Calculated properties

According to PBE0@PBE, Sn2PbSeTe2 in P21/m has a theoretical min. direct gap of 0.932 eV.

At the HSE06@PBE level, an atomically thin sheet of gallium(II) sulfide shows a theoretical min. direct gap of 3.421 eV.

At the PBE0@PBE level, BaCaYAsO6 in F-43m shows a theoretical min. direct gap of 5.933 eV.

At the r2SCANh level, HfTiO4 in Pmmm (-3.6% uniaxial strain along [100]) shows a theoretical min. direct gap of 3.185 eV.

At the DFT-PBE level, MgZn7S8 (magnesium zinc sulfide) in P3m1 ((0001) plane strained biaxially by +1%) shows a theoretical min. direct gap of 2.141 eV.

At the HSE06+D3(BJ) level, CdHgS2 (cadmium mercury sulfide) in P3m1 (lattice fixed to that of CdHgSe2) shows a theoretical min. direct gap of 0.952 eV.

At the DFT-PBE level, Ti3Si3N8 in P-6 shows a theoretical min. direct gap of 2.124 eV.

At the DFT-PBEsol level, In2TeSe in Cm (-2.4% uniaxial strain along [100]) shows a theoretical min. direct gap of 0.259 eV.

According to GW (G₀W₀@PBE), Y2InGaO6 in P-6m2 has a theoretical min. direct gap of 4.128 eV.

According to DFT (LDA), In2GaAlO6 (indium gallium aluminum oxide) in Cm ((100) plane strained biaxially by -1.2%) has a theoretical min. direct gap of 1.954 eV.

In experiments on unstrained SnS2 (CdI2 type, P-3m1), the smallest direct gap is 2.88 eV (single crystal, forbidden direct transitions, optical absorption). At the DFT-PBE level, tin disulfide in Fd-3m ((001) plane strained biaxially by +0.75%) shows a theoretical min. direct gap of 1.211 eV.

According to DFT-HSE06, GaAlPSb in Pmm2 (remark: doubtful: the step to a band edge, which was taken from another method's bands, may not hold here) has a theoretical min. direct gap of 1.091 eV.

According to PW91, SnCdZn4O6 (tin cadmium zinc oxide) in R3 has a theoretical min. direct gap of 1.710 eV.

At the TASK level, cubic antiperovskite Na3OCl ((111) plane strained biaxially by -1%) shows a theoretical min. direct gap of 4.736 eV.

Experiment gives SiO2 (P42/mnm) an optical gap of 8.75 eV (single crystal, 290 K, optical absorption threshold). According to DFT-PBE, silica in I41/amd has a theoretical min. direct gap of 6.355 eV.

According to DFT-PBEsol, GeSi2O6 in C2 ((001) plane strained biaxially by +3%) has a theoretical min. direct gap of 4.617 eV.

At the DFT-PBEsol level, BaCaTi2O6 (barium calcium titanium oxide) in Fm-3m ((001) plane strained biaxially by +1.2%) shows a theoretical min. direct gap of 1.718 eV.

At the RPBE level, GeSiO4 in Cmmm ((001) plane strained biaxially by +1%) shows a theoretical min. direct gap of 2.782 eV.

In experiments on MgTiO3 (R-3), the band gap is 3.7 eV (geikielite). At the PBE+rVV10L level, geikielite (MgTiO3) in R-3 shows a theoretical min. direct gap of 3.611 eV.

According to DFT-PBE, Ca2VN3 (calcium vanadium nitride) in C2/c (ε_biax = +2.25% in the (001) plane, all other strains zero) has a theoretical min. direct gap of 1.823 eV.

According to GW (G₀W₀@PBE), α-lithium nitride ((10-10) plane strained biaxially by +1.5%) has a theoretical min. direct gap of 1.899 eV.

According to DFT-PBE, SnGeO4 in I41/a has a theoretical min. direct gap of 0.934 eV.

According to DFT (LDA), AlB2N3 in Cmc21 ((010) plane strained biaxially by +1.6%) has a theoretical min. direct gap of 4.856 eV.

In the lab, ZrO2 (P21/c) shows a smallest direct gap of 5.3 eV (monoclinic, electron energy loss spectroscopy). According to rVV10, monoclinic zirconia has a theoretical min. direct gap of 3.692 eV.